First-principles data

r²SCAN run on Fe5Pd (P6/mmm) finished: cell volume per atom = 13.4 Å³/atom
r²SCAN+rVV10 run on Be5Se7 (Cm), spin-restricted finished: cell volume per atom = 19.1 Å³/atom
r²SCAN run on HfTlB (R-3m) finished: cell volume per atom = 16.6 Å³/atom
r²SCAN run on ScCo2In (Pmma) finished: cell volume per atom = 16.6 Å³/atom
r²SCAN run on Sc2HfPd2Sn (I4_1/amd) finished: cell volume per atom = 19.7 Å³/atom
r²SCAN+rVV10 run on LiZn8GaSe9S (Pm), spin-restricted finished: cell volume per atom = 22.2 Å³/atom
r²SCAN+U run on Cu2Mg5NiO8 (P4/mmm) finished: cell volume per atom = 9.3 Å³/atom
HSE06 run on Cu4TiS4 (I-42m) finished: cell volume per atom = 17.7 Å³/atom
r²SCAN+rVV10 run on Bi2AuTe4 (R-3m) finished: cell volume per atom = 30.8 Å³/atom
r²SCAN run on Sc5CN4 (I4/m) finished: cell volume per atom = 11.6 Å³/atom
r²SCAN+rVV10 run on Ge3SiTe4 (R-3m) finished: cell volume per atom = 27.8 Å³/atom
r²SCAN run on LaTaO4 (Pbcm) finished: cell volume per atom = 13.8 Å³/atom; vs expt.: LaTaO4 (Cmc21): volume 13.63 Å³/atom (diffraction)
r²SCAN run on Ba2ThZrO6 (P21/c) finished: cell volume per atom = 16.5 Å³/atom
r²SCAN run on Nb5WPb2 (P4mm) finished: cell volume per atom = 20.8 Å³/atom
r²SCAN run on Ni4As3P2 (P-6m2) finished: cell volume per atom = 14.3 Å³/atom
r²SCAN run on Rb13K4CuC18O18N18 (C2) finished: cell volume per atom = 15.8 Å³/atom
r²SCAN+rVV10 run on Li8Ge2TeSe7 (P2_1/m) finished: cell volume per atom = 22.1 Å³/atom
HSEsol run on Al5AsP4 (Cmc21) finished: cell volume per atom = 20.7 Å³/atom
r²SCAN+rVV10 run on CaPbS2 (Cmmm) finished: cell volume per atom = 24.7 Å³/atom
r²SCAN run on WIr8Tl (I4/mmm) finished: cell volume per atom = 16.2 Å³/atom
r²SCAN run on RbPd2 (Fd-3m) finished: cell volume per atom = 21.2 Å³/atom
r²SCAN run on CaMgSe2 (R-3m) finished: cell volume per atom = 23.1 Å³/atom
r²SCAN run on KLa2AgTe4 (P2_1/c) finished: cell volume per atom = 36.7 Å³/atom
r²SCAN run on NaGaSi (P4/nmm) finished: cell volume per atom = 20.7 Å³/atom
r²SCAN run on TiS2 (P-3m1) finished: cell volume per atom = 20.2 Å³/atom; vs expt.: volume 19.14 Å³/atom (diffraction)
r²SCAN run on rock-salt VC (Fm-3m) finished: cell volume per atom = 8.9 Å³/atom; vs expt.: volume 9.14 Å³/atom (diffraction)
r²SCAN run on HfNb3C3 (Pm-3m) finished: cell volume per atom = 13.0 Å³/atom
r²SCAN run on KSi18C18H12Br (P312) finished: cell volume per atom = 12.0 Å³/atom
r²SCAN+rVV10 run on Sc2SbSe2 (R-3m) finished: cell volume per atom = 25.8 Å³/atom
r²SCAN run on InNb6O5(BO3)2 (P-3m1) finished: cell volume per atom = 13.5 Å³/atom
r²SCAN+D4 run on Ra5Hg4Sb2 (P-3m1) finished: cell volume per atom = 45.2 Å³/atom
HSE06 run on NaAgBeGeO4 (Pc) finished: cell volume per atom = 11.8 Å³/atom